First-principles data

## CSeZr₂ (R3m)
r2SCAN results
K_0: 160 GPa

## alpha-CsPbI3 (Pm-3m)
r²SCAN+rVV10 results
K_0: 18 GPa
lab value: CsPbI3 (Pnma): bulk modulus 14 GPa (powder, synchrotron XRD in a diamond anvil cell)

## Ga₅PtSc (P4/mmm)
r2SCAN results
K_0: 100 GPa

## Hf4RuRh3 (I4/mmm)
r2SCAN results
K_0: 192 GPa